huanzalaite (MgWO₄) by hybrid DFT (HSE06) => calculated VBM–CBM gap 4.87 eV [observed: band gap 4.06 eV (wolframite, direct, optical absorption)]
TlCu₁₆Ga₇B₈S₃₂ (P4̄) by r2SCANh => calculated VBM–CBM gap 2.08 eV
yttrium palladium antimonide (YPdSb) (Pnma) by hybrid DFT (HSE06) => calculated VBM–CBM gap 0.00 eV
Ge₂TeSe (C2/m) by r2SCAN+rVV10 => calculated VBM–CBM gap 0.00 eV
Mg₁₁InSe₈S₄ (P1) by HSEsol => calculated VBM–CBM gap 1.10 eV
GeSe (Pca21) by hybrid DFT (HSE06) => calculated VBM–CBM gap 1.10 eV [observed: GeSe (Pnma): band gap 1.08 eV (indirect)]
Hg₃Sb₂O₂F₁₂ (R3̄m) by hybrid DFT (HSE06) => calculated VBM–CBM gap 2.55 eV
zinc blende CdTe by r2SCAN+rVV10 => calculated VBM–CBM gap 1.18 eV [observed: band gap 1.45 eV (cubic)]
barium beryllium oxide (Ba₃BeO₄) (R3̄c) by an optimally tuned hybrid with spin-orbit coupling => calculated VBM–CBM gap 4.98 eV
B₆AsN₄ (P3) by hybrid DFT (HSE06) => calculated VBM–CBM gap 0.00 eV
strontium magnesium molybdenum sulfide (SrMgMo₆S₈) (P1) by hybrid DFT (HSE06) => calculated VBM–CBM gap 2.07 eV
strontium zirconium titanium nitride (Sr₃ZrTi₂N₆) (Pmmn) by DFT (r2SCAN) => calculated VBM–CBM gap 1.29 eV
ZnCN₂ (P4₂/mmc), spin-paired calculation by DFT (r2SCAN) => calculated VBM–CBM gap 2.45 eV [observed: ZnCN2 (I-42d): band gap 4.32 eV (indirect gap)]
lead gold indium selenide (PbAu₈In₇Se₁₆) (P4̄) by HSEsol => calculated VBM–CBM gap 0.94 eV
Cs2RbLuH6 (I4/m) by hybrid DFT (HSE06) => calculated VBM–CBM gap 3.97 eV
In₈As₇P (F4̄3m) by HSE06 with spin-orbit coupling => calculated VBM–CBM gap 0.42 eV
protactinium fluoride (PaF₅) (Cmcm) by hybrid DFT (HSE06) => calculated VBM–CBM gap 5.86 eV
K2Cu2HfTe4 (C222) by hybrid DFT (HSE06) => calculated VBM–CBM gap 1.95 eV
AcTeF (P6₃/mmc) by DFT (r2SCAN) => calculated VBM–CBM gap 1.77 eV
orthorhombic ZnSiN₂ by DD-r2SCANH with spin-orbit coupling => calculated VBM–CBM gap 5.54 eV
lithium titanium nitride (Li₂TiN₂) (P3̄m1) by hybrid DFT (HSE06) => calculated VBM–CBM gap 1.90 eV
La₂Zr₂O₅Se₂ (I4/mmm) by DFT (r2SCAN) => calculated VBM–CBM gap 2.25 eV
silver tantalum oxide (AgTaO₃) (C2/m) by hybrid DFT (HSE06) => calculated VBM–CBM gap 3.43 eV
SrPr2Lu2O7 (P21) by DFT (r2SCAN) (remark: 4f levels left out) => calculated VBM–CBM gap 4.45 eV